- NbW in #166: WC computed band gap 0.00 eV
- InCuGa2O4 in #187, +1.12% shear strain between [0001] and [11-20]: PBE+U computed band gap 0.00 eV
- elpasolite (K2NaAlF6), +0.75% biaxial strain in the (111) plane: HSE06@PBE computed band gap 9.01 eV
- MgZnO2 in #156: GW (G0W0 from PBEsol) computed band gap 3.59 eV; vs lab value: MgZnO2 (alloy, P63mc): band gap = 4.5 eV (film)
- K3NaS2O8 in #164, +2.4% biaxial strain in the (10-10) plane: PBE0@PBE computed band gap 7.96 eV
- SiGe in R-3m, -1.5% biaxial strain in the (11-20) plane, other dimensions held: PBE0@PBE computed band gap 1.43 eV; vs lab value: Si0.5Ge0.5 (alloy, amorphous): optical gap = 1.45 eV (film, hydrogenated a-Si,Ge:H, about 50 at.% Ge, glow discharge, Tauc plot)
- ZnPbO2 in P4mm: HSE06@PBE computed band gap 1.95 eV
- GeSnO4 in #65, +1.5% uniaxial strain along [010]: PBEsol computed band gap 0.86 eV